Computed values

Sr2NiIrO6 in R-3
functional: r²SCAN
average volume per atom: 12.1 A^3/atom

PdSbTe in No. 198
functional: r2SCAN+rVV10
average volume per atom: 23.7 A^3/atom
expt.: volume = 23.27 Å³/atom (diffraction)

WSc₃O₆ in No. 206
functional: r²SCAN
average volume per atom: 11.9 A^3/atom

In₄Pd₅ in No. 83
functional: r²SCAN
average volume per atom: 18.3 A^3/atom

NbTe2Cl6 in C2/m
functional: r2SCAN+rVV10
average volume per atom: 30.0 A^3/atom

Sr2Co2O5 in Amm2
functional: HSE
average volume per atom: 13.2 A^3/atom
expt.: Sr2Co2O5 (Ima2): volume = 13.36 Å³/atom (diffraction)

TcCo₂KS₄ in No. 8
functional: r2SCAN+rVV10
average volume per atom: 23.5 A^3/atom

beta-SO₃ in No. 14
functional: r2SCAN+rVV10
average volume per atom: 13.4 A^3/atom
expt.: volume = 13.78 Å³/atom (diffraction)

HgPt₅P in No. 123
functional: r²SCAN
average volume per atom: 15.9 A^3/atom

BaMn2Si2 in I4/mmm
functional: r2SCAN+rVV10
average volume per atom: 20.4 A^3/atom

Pt₂Mn₂Ca in No. 139
functional: r²SCAN
average volume per atom: 19.4 A^3/atom

AgYBaSe₃ in No. 63
functional: HSEsol
average volume per atom: 26.1 A^3/atom
expt.: volume = 26.36 Å³/atom (diffraction)